As measured, AlRu (Pm-3m) has a formation enthalpy of -109 kJ/mol (calorimetry). CsCl-type AlRu was studied in DFT-PBEsol, where its energy of formation equals -0.6 eV per atom.